Crystal & Symmetry & Case & Method & Remark & Result & observed \\
\hline
(100) tetragonal MnScSi surface & P4/nmm, no. 129 & film thickness 9.4 Å & hybrid DFT (HSE06) & - & calculated band gap 0.0 eV & - \\
ThTlTe2Br & P21/m & (010) surface, 6.7 Å film & DFT (r2SCAN) & - & electron affinity 4.1 eV & - \\
tetragonal LaMg$_2$Si$_2$ & P4/mmm, no. 123 & Pb-for-Si substitution, substitution level 1/16 & DFT (r2SCAN) & - & substitution energy 0.8 eV & - \\
tetragonal PdNiCs$_2$C$_4$N$_4$Br$_2$ & I4/mmm, no. 139 & - & LAK & doubtful: it includes the strain energy of another functional's geometry & formation energy -0.5 eV/atom & - \\
cubic AuNi$_4$Sc & F$\bar{4}$3m, no. 216 & neutral Ni-on-Au antisite, 24-atom cell, μ$_i$ = μ$_i$(pure element) & PET-OMat-S (machine-learned potential) & - & formation energy 0.9 eV & - \\
rhombohedral LaKSSe & R3m, no. 160 & - & DFT-PBEsol & - & lowest optical phonon at the zone centre (negative if imaginary) 93.40 cm⁻¹ & - \\
SnInPd$_2$Sr & - & (100)-oriented slab, thickness t ≈ 9 Å (ordered-cell indices), Ge substitution at the outermost Sn sites & DFT-PBEsol & - & work function 3.7 eV & - \\
TiPd4 & I4/m & (110) surface, 13.1 Å film & r2SCAN+SOC & - & surface energy 1.8 J/m2 & - \\
tetragonal InBi (indium bismuthide) & P4/nmm, no. 129 & Ru-for-In substitution, substitution level 1/16 & AM05 & doubtful: it includes the strain energy of another functional's geometry & substitution energy 1.3 eV & - \\
(110) tetragonal Sn$_2$InAg surface & P4/mmm, no. 123 & film thickness 11.7 Å & DFT (r2SCAN) & - & calculated band gap 0.0 eV & - \\
monoclinic Ga$_3$ZnHf$_3$ & C2/m, no. 12 & - & hybrid DFT (HSE06) & - & calculated band gap 0.0 eV & - \\
Hf2TiSe6 & - & neutral Ti vacancy in a sheet, 36-atom cell & DFT-PBEsol & - & work function 6.0 eV & - \\
Ag3Zn6GaB2O12 & I222 & - & DFT (LDA) & doubtful: it includes the strain energy of another functional's geometry & energy of mixing from AgZn2BO4 and AgZn2GaO4 in the I-42m structure 8.534 meV/atom & - \\
(100) orthorhombic Co$_5$Fe$_2$Ge surface & Pbam, no. 55 & film thickness 12.2 Å & MACE-MPA-0 (machine-learned potential) & - & surface energy 2.2 J/m2 & - \\
orthorhombic Sc$_7$As$_2$Te$_2$ & Imm2, no. 44 & neutral Sc vacancy (5-fold site), 33-atom cell, μ$_i$ = μ$_i$(pure element) & DFT (r2SCAN) & - & formation energy 1.4 eV & - \\
monoclinic HfTlS$_2$F & P2$_1$/m, no. 11 & - & hybrid DFT (HSE06) & - & calculated band gap 2.2 eV & - \\
orthorhombic Ga$_3$Ir$_4$TaCa$_2$ & C222, no. 21 & Hg-for-Ga substitution (4-fold site), substitution level 1/9 & DFT (r2SCAN) & - & density of states within about 0.4 eV of the Fermi level 0.474 states/eV per atom & - \\
monoclinic Ti$_6$C$_2$NO$_3$ & C2/m, no. 12 & neutral O vacancy (site 2 of 2), 36-atom cell, μ$_i$ = μ$_i$(pure element) & hybrid DFT (HSE06) & doubtful: it includes the strain energy of another functional's geometry & formation energy 4.7 eV & - \\
orthorhombic Al$_3$Fe$_3$Mn$_2$ & Immm, no. 71 & - & DFT (r2SCAN) & - & volume 11 Å³/atom & - \\
tetragonal AgPdY$_2$ & P4/mmm, no. 123 & - & hybrid DFT (HSE06) & - & density of states within about 0.4 eV of the Fermi level 0.576 states/eV per atom & - \\
orthorhombic ordered Cd$_{0.75}$Hg$_{0.25}$Te & Pmm2, no. 25 & neutral Te vacancy (next to 2 Cd and 2 Hg), 32-atom cell, μ$_i$ = μ$_i$(pure element) & hybrid DFT (HSE06) & - & formation energy 2.2 eV & - \\
orthorhombic Ga$_2$Zn$_2$Ag$_7$ & Imm2, no. 44 & - & DFT-PBEsol & - & volume 16 Å³/atom & - \\
Sc7GaN8 & C2/m & neutral H interstitial, 32-atom cell, from the pure elements & r2SCAN+D3(BJ)-ATM & - & formation energy 0.9 eV & - \\
kesterite Cu2ZnGeS4 & I-4 & Cr substituting for Ge, 1 in 4 & hybrid DFT (HSE06) & - & calculated widest gap near the Fermi level 1.000 eV; calculated gap between filled and empty levels 1.000 eV; net spin moment of the cell 2 μB; largest spin moment on one atom 2.605 μB & undoped Cu2ZnGeS4 (I-4): band gap = 2.11 eV (10 K, optical transmission) \\